DFT results

We ran HSE on tetragonal AlB2As3 (No. 119) and found that its calculated E_g is 1.37 eV.

We ran HSE on rhombohedral V2SSeTe2 (No. 160) (remark: doubtful: it includes the strain energy of another functional's geometry) and found that its formation energy from the elements is -0.68 eV/atom.

We ran vdW-DF3-opt2 on CaMgTe2 (P4/mmm) and found that its volume per atom is 29.2 Å³/atom.

When orthorhombic PdNi2S4 (No. 65) (at 6 GPa) is calculated with HSE, the volume per atom is 14.6 Å³/atom.

When orthorhombic Au4K4Se2TeS (No. 44) is calculated with GGA-PBEsol, the volume per atom is 29.8 Å³/atom.

When tetragonal Sr5Se4Te (No. 87) is calculated with r²SCAN+D4, the mean high-frequency relative permittivity is 4.833, the static refractive index n(0) averaged over directions is 2.198 and the birefringence Δn (n_e − n_o) is 0.000.

When Al2BP2As (I-4m2) is calculated with GGA-PBEsol, the volume per atom is 18.0 Å³/atom.

When zinc-blende AlAs (F-43m) (-1% biaxial strain in the (111) plane) is calculated with PBEsol+D4 (remark: without LO-TO splitting), the highest-frequency Γ mode without LO–TO splitting is 367 cm-1. As measured, unstrained AlAs (zinc blende, F-43m) has a highest zone-centre phonon of 363 cm⁻¹ (Raman).

We ran GGA-PBEsol on tetragonal Fe4Eu3LaC4 (No. 107) and found that its bulk elastic modulus is 61 GPa.

When orthorhombic HfNbB2 (No. 38) is calculated with r²SCAN, the electron-phonon resistivity at 300 K is 14.0 micro-ohm cm.

When Hf2TaSe3Te3 (P3m1) (-4.5% biaxial strain in the (0001) plane) is calculated with optB88-vdW, the strain energy per atom is 44.87 meV/atom and the mean in-plane stress (negative in compression) is -6.120 GPa.

When orthorhombic AlGa2BP4 (No. 38) (-4.5% uniaxial strain along [010]) is calculated with HLE16 (remark: doubtful), the mean high-frequency relative permittivity is 8.374 and the static refractive index n(0) averaged over directions is 2.894.